Simulation summary

| Formula | Symmetry | System | Theory | Remark | Result | measured |
|---|---|---|---|---|---|---|
| Sn3S2Se4 | Cm | - | PBE+D3(BJ) | - | calculated smallest valence-to-conduction band gap at the same k-point 0.687 eV | - |
| ZrTiCS(11-20) surface | R3m | 5.0 Å film | DFT (PBE) | - | mean density of states in a window of roughly ±0.2 eV centred on E_F 0.556 states/eV per atom | - |
| WS2 | P63/mmc | 2D slab, 4 layers | r²SCAN+rVV10 | - | ionization potential (IP) 5.37 eV | WS2 (R3m): ionisation energy = 5.74 eV (film, 1 layer) |
| Mn2SbPSe6 | R3 | 2D slab, 2 layers | rVV10 | - | mean density of states in a window of roughly ±0.2 eV centred on E_F 0.377 states/eV per atom; near-E_F spin polarization 90.12 %; max. atomic spin moment m_s 3.753 μ_B | - |
| ordered Sc0.6In0.2Ga0.2N | R3m | - | DFT-LDA | - | bulk elastic modulus 223 GPa | - |
| ordered PdTeSe0.5S0.5 | P3m1 | neutral antisite Se on the Pd sublattice (Se_Pd) (next to 6 Te), 36-atom cell, from the pure elements | DFT-LDA | doubtful: it includes the strain energy of another functional's geometry | formation energy E_f 1.20 eV | - |
| BaN2(010) surface | C2/c | 8.7 Å film | r2SCAN meta-GGA | - | mean density of states in a window of roughly ±0.2 eV centred on E_F 0.545 states/eV per atom | - |
| Ge5SiN8 | F-43m | neutral N vacancy (next to 4 Ge), 28-atom cell, from the pure elements | revPBE+D3(BJ) | doubtful: it includes the strain energy of another functional's geometry | formation energy E_f 2.35 eV | - |
| zinc-blende CdTe | F-43m | (110) surface, 11.7 Å film | revPBE+D3(BJ) | doubtful: it includes the strain energy of another functional's geometry | surface formation energy 0.43 J/m^2 | - |
| In2GaAlN4 | P3m1 | (11-20) surface, 8.4 Å film | HSE06@PBE | - | ionization potential (IP) 6.11 eV | - |
| YTeF(11-20) surface | R-3m | 6.1 Å film | PET-OMAD-S (machine-learned potential) | - | surface formation energy 0.55 J/m^2 | - |
| ordered GeTe0.5Se0.5 | R3m | - | DFT (PBEsol) | - | bulk elastic modulus 47 GPa | GeTe0.5Se0.5 (alloy, R3m): bulk modulus = 43 GPa (synchrotron powder XRD in a diamond anvil cell) |
| In6As3SbP2 | P31m | (10-10) surface, 19.3 Å film | r2SCAN meta-GGA | - | electron affinity 4.21 eV | - |
| Fe2Se3O9 | P63/m | neutral Fe-on-Se antisite, 28-atom cell | BLYP | not the ground state | calculated energy separation between the highest filled and lowest empty states 0.096 eV | - |
| CdBrI | P3m1 | 2D slab, 1 layer | PBE+D3(BJ) | - | cleavage energy E_cl 0.21 J/m^2 | - |
| SnPt2Se6 | P-3m1 | neutral antisite Sn on the Pt sublattice (Sn_Pt), 36-atom cell, from the pure elements | r²SCAN+D3(BJ) | - | formation energy E_f -0.05 eV | - |
| PtAu3Ag | P1 | - | DFT (PBEsol) | - | average bond length from Pt to its 12 closest atoms 2.849 Å | - |
| GeBi2Te4 | R-3m | 2D slab, 1 layer | DFT-LDA | - | cleavage energy E_cl 0.36 J/m^2 | - |
| MgZnO2 | P3m1 | (11-20) surface, 6.5 Å film | DFT (PBEsol) | - | calculated band gap 2.08 eV | MgZnO2 (alloy, P63mc): band gap = 4.5 eV (film) |
| PdNiGe2(010) surface | P21/m | 3.6 Å film | DFT (PBE) | - | calculated band gap 0.00 eV | - |
| GaN(10-10) surface | - | 8.3 Å film | DFT (PBE) | doubtful: it includes the strain energy of another functional's geometry | surface formation energy 1.92 J/m^2 | - |
| ordered Al0.625Ga0.375As0.5Sb0.5 | Pm | - | r2SCAN meta-GGA | - | hole conductivity effective mass (directional harmonic mean) 0.177 m0; Ga2AsSb–Al2AsSb mixing energy (R3m endmembers as reference) 13.47 meV/atom | - |
| ordered NbS0.75SeTe0.25 | Cm | - | r²SCAN+rVV10 | doubtful: it includes the strain energy of another functional's geometry | ΔE_f -1.00 eV/atom | - |
| ordered Zr0.5Ti0.5Si(100) surface | Pmn21 | 3.7 Å film | DFT (PBE) | - | surface formation energy 1.88 J/m^2 | - |